Computed values

- C2H7ClN4O5 (#14), at 6 GPa: HSE06+D3(BJ) calculated band gap 6.45 eV
- ScTe2 (#71), uniaxial [010] strain of +1.5%, laterally clamped: r2SCAN mean distance to the nearest neighbour 2.923 Å, shortest distance from Sc to its first shell of neighbours 2.891 Å, longest distance from Sc to its first shell of neighbours 3.229 Å
- MnRuPt6 (Fm-3m): SevenNet-l3i5 (machine-learned potential) shear modulus (Hill average) 75.17 GPa, Young's modulus (Hill average) 204.7 GPa, highest zone-centre vibration of the computed cell 212.6 cm⁻¹, Poisson's ratio (Hill average) 0.361, longitudinal speed of sound in a polycrystal 4.369 km/s, transverse speed of sound in a polycrystal 2.035 km/s
- MnNi6Mg (#187): PBEsol density of states within about 0.2 eV of the Fermi level 1.043 states/eV per atom, spin polarisation near the Fermi level -36.56 %, largest spin moment on one atom 3.049 μB
- BaSrSbI (#160): rev-vdW-DF2 elastic constant C33 32.69 GPa, elastic constant C44 16.05 GPa, Poisson's ratio (Hill average) 0.251, longitudinal speed of sound in a polycrystal 3.051 km/s, transverse speed of sound in a polycrystal 1.760 km/s, elastic Debye temperature 165.9 K
- SrPdFeAs2 (F222): PBEsol+DMFT largest lasting moment of a d shell in the paramagnet 1.969 μB, largest instantaneous moment of a d shell 2.400 μB
- Tl4SSe (#12), (010) plane strained biaxially by -0.8%: HSE03 density of states within about 0.2 eV of the Fermi level 0.051 states/eV per atom
- Ge4Zn2O4Br3Cl (#1): r2SCANh calculated smallest direct gap 3.370 eV
- Hg2MgSeTe2 (#156), using the Hg2CdSeTe2 cell parameters: r2SCAN mean distance to the nearest neighbour 2.770 Å, mean distance from the Mg site to its 4 nearest neighbours 2.736 Å
- TaNbCo4 (#164), P-3m1 site ordering, fraction of unlike pairs = 38%: PBEsol net magnetic moment 0.17 μB/atom
- RbKLiP (#11): LDA (remark: doubtful) hole mass (harmonic mean over directions) 3.637 m_e
- tetragonal tungsten trioxide (#130), -1.5% [001] uniaxial strain: r2SCAN (remark: doubtful: the cell's symmetry or starting geometry may have kept it from a lower structure) onset of strong absorption (10 per μm) 2.271 eV, reflectance at 589 nm 26.24 %, refractive index at 589 nm 3.090, extinction coefficient at 589 nm 0.169, refractive index at 193 nm 0.831, extinction coefficient at 193 nm 1.164; vs lab value: unstrained WO3 (P21/c): refractive index 2.5 (single crystal, 298 K, mean of principal indices, modified Chaulnes method)
- AgIn5 (Cmmm): r2SCAN volume 24.3 Å³/atom
- CoCu3 (#63), magnetic configuration: parallel: HISS calculated band gap 0.00 eV
- Sr2OTe (P4/nmm), at 6 GPa: MS2 median energy of the optical transitions 6.124 eV
- C9H9ClN2O2 (P-1), +1.6% biaxial strain in the (001) plane: HSE06+D3(BJ) mean electron effective mass 2.77 m_e
- CdPb4S5 (I4/mmm): LDA formation energy -0.60 eV/atom
- Fe3Sn (#194), (10-10) plane strained biaxially by +0.5%: r2SCAN volume 14.2 Å³/atom; vs lab value: unstrained Fe3Sn (P63/mmc): volume 13.98 Å³/atom (diffraction)
- Ti4CoRh (#123): MACE-MPA-0 (machine-learned potential) shear modulus (Hill average) 54.30 GPa, Young's modulus (Hill average) 147.9 GPa, elastic constant C11 273.4 GPa, elastic constant C12 127.6 GPa, elastic constant C13 138.8 GPa, elastic constant C33 244.7 GPa
- B19 TiPt (Pmma), -2% biaxial strain in the (100) plane: OFR2 density of states within about 0.2 eV of the Fermi level 0.871 states/eV per atom, mean Fermi velocity 3.827 10⁵ m/s
- BaTa4O6 (P4/mmm): SevenNet-0 (machine-learned potential) shear modulus (Hill average) 70.25 GPa, Young's modulus (Hill average) 181.8 GPa, elastic constant C11 289.9 GPa, elastic constant C12 106.4 GPa, elastic constant C13 87.72 GPa, elastic constant C33 203.7 GPa
- SmPd3B (Pm-3m): PBEsol volume 15.9 Å³/atom; vs lab value: volume 14.36 Å³/atom (diffraction)
- InGa5AsBi5 (#156), using the InGa5AsSb5 cell parameters: r2SCAN mean distance to the nearest neighbour 2.617 Å, mean distance from the Bi site to its 4 nearest neighbours 2.671 Å
- ilmenite silver antimonate (#148): r2SCAN density 6.681 g/cm³, mean distance to the nearest neighbour 2.072 Å, lattice constant a 5.342 Å, lattice constant c 16.75 Å, mean distance from the Sb site to its 3 nearest neighbours 1.993 Å; vs lab value: a = 5.323, c = 16.698 Å (ilmenite, powder)
- B4NP2As (#6): GFN1-xTB (tight binding) elastic Debye temperature 790.9 K
- PtZn7 (Fm-3m): SevenNet-0 (machine-learned potential) elastic constant C11 120.8 GPa, elastic constant C12 94.25 GPa, elastic constant C44 -4.07 GPa
- CoNi3 (#187), +1.5% biaxial strain in (0001), no Poisson relaxation: LDA net magnetic moment 0.86 μB/atom; vs lab value: unstrained Co0.25Ni0.75 (alloy, Fm-3m): saturation moment per atom 0.89 μB
- Mn2CoZn (#216): optB88-vdW (remark: not the ground state) largest spin moment on one atom 3.224 μB
- Cr2Pd2AgAu3 (#69): HSE06 density of states within about 0.2 eV of the Fermi level 0.272 states/eV per atom, spin polarisation near the Fermi level 46.67 %, shear modulus (Hill average) 44.31 GPa, Young's modulus (Hill average) 119.1 GPa, largest spin moment on one atom 4.074 μB, Poisson's ratio (Hill average) 0.344
- RuRhCo6 (#25): PBEsol formation energy 0.10 eV/atom
- Ni3AgPb2Bi (#8), using the Ni3AgSn2Bi cell parameters: r2SCAN mean distance to the nearest neighbour 2.570 Å, mean distance from the Pb site to its 5 nearest neighbours 2.650 Å
- Hf3Ta3In2 (#107): MACE-MPA-0 (machine-learned potential) volume 20.4 Å³/atom